Computed values

MS-B86bl gives InGa2Al2Sb5 [I-4m2] a cell volume per atom of 30.9 Å³ per atom. MACE-MPA-0 (machine-learned potential) predicts that aluminium niobate [No. 109] (shear strain of +1.5% between the [001] and [100] directions) has a lowest zone-center optical phonon frequency (negative if imaginary) of 114.9 cm-1. r²SCAN gives AlTlCu2Te4 [No. 121] a cell volume per atom of 29.4 Å³ per atom. r²SCAN gives Zn4SSe2Te [No. 160] a cell volume per atom of 19.3 Å³ per atom. PBEsol predicts that In2Au4YLa5 [No. 107] (remark: without LO-TO splitting) has a top zone-centre optical mode of 146 cm-1. r2SCAN+rVV10 gives InCuNiHf [No. 216] a density of states N(E) averaged over approximately E_F ± 0.2 eV of 0.387 states/eV per atom and a mean Fermi velocity ⟨v_F⟩ of 4.630 10⁵ m/s. r2SCAN+D3(BJ) gives InScY2N4 [No. 123] ((001) plane strained biaxially by +3%) a cell volume per atom of 13.9 Å³ per atom. PBEsol predicts that rubidium hexafluoroantimonate [No. 148] has a D_calc of 2.811 g/cm^3, a mean nearest-neighbour (NN) spacing of 2.018 Å, a lattice parameter a of 6.332 Å, a c-axis length of 16.40 Å and an avg. NN distance at the Rb site (6 neighbors) of 2.801 Å. PET-MAD-S 1.6 (machine-learned potential) gives Cs2SrSnTe4 [I-42m] an elastic stiffness constant C44 of 4.10 GPa, a Hill-averaged Poisson ratio of 0.328, a polycrystalline longitudinal sound velocity of 2.180 km/s, an isotropic aggregate V_S of 1.104 km/s and a Debye temperature Θ_D from the average sound velocity of 105.1 K. TASK predicts that chalcopyrite cadmium tin phosphide [No. 122] has a theoretical smallest direct gap of 1.394 eV. Experiment gives CdSnP2 (I-42d) a band gap of 1.17 eV. PBEsol gives Pd2AuLa [No. 160] (cell parameters taken from LaAuCu2) a theoretical band gap of 0.00 eV. AM05 predicts that lanthanum fluoride selenide [No. 194] has a formation energy from the elements of -3.05 eV atom⁻¹.